Simulation summary

Compound	Space group	System	Method	Calculated band-gap energy [eV]	experimental value
orthorhombic RuIr3	Pmmm	-	HSE12	0.00	-
tetragonal CaZr2Ag2	I4/mmm	-	DFT-LDA	0.00	-
orthorhombic Cu2InGaSe2S2	Fmm2	uniaxial strain ε = -1.5% along [010]	B1WC	1.05	Cu2InGaSe2S2 (alloy, I-42d): band gap 1.56 eV (nanostructure, 295 K, optical absorption)
trigonal Ge2S2SeTe	P3m1	constrained to the Sn2S2SeTe lattice	HSE	0.00	-